Zn3CdGa2N2O4 in P1 by DFT (r2SCAN) => maximum first-shell bond length around nitrogen 2.176 Å
MgSc2Ni intermetallic in P4/mmm by DFT-PBEsol => electronic DOS in a window of about ±0.2 eV centered on the Fermi energy 0.801 states/eV per atom, mean Fermi velocity ⟨vF⟩ 3.822 10⁵ m/s
GaB4NP4 in R3m by MS2 (remark: doubtful: it includes the strain energy of another functional's geometry) => ΔHf -0.14 eV per atom
C2H4O2SSe in Pc, -3% uniaxial strain along [010], other dimensions held by HSE06+D3 => theoretical min. direct gap 4.646 eV
AlSeCl in Pmmn by r2SCAN+D3(BJ) => ΔHf -1.29 eV per atom
barium iridium rhodium phosphide BaIrRhP2 in I-4m2 by DFT-PBEsol => ΔHf -0.97 eV per atom
Ti3NbMn4 intermetallic in Pmmm by v2-sregTM => electronic DOS in a window of about ±0.2 eV centered on the Fermi energy 0.990 states/eV per atom
ZrNi2Cu intermetallic in I4/mmm by DFT-PBEsol => mean atomic volume 13.1 Å^3/atom
TiAu2In in P4/mmm by hybrid DFT (HSE06) => electronic DOS in a window of about ±0.2 eV centered on the Fermi energy 0.358 states/eV per atom, spin polarisation of the electronic states near the Fermi level 6.53 %, largest atomic spin magnetic moment 0.875 Bohr magnetons
D0a NbNi3 by optB88-vdW => mean atomic volume 12.3 Å^3/atom; vs observed: volume = 12.44 Å³/atom (diffraction)
M'-YTaO4 in P2/c, +2.4% [010]/[001] shear strain by optB88-vdW => electron effective mass m* 1.72 m₀
FePt2Ni intermetallic in P4/mmm, (001) biaxial strain, ε = -1.5% by DFT (r2SCAN) => out-of-plane strain normal to (001) 1.721 %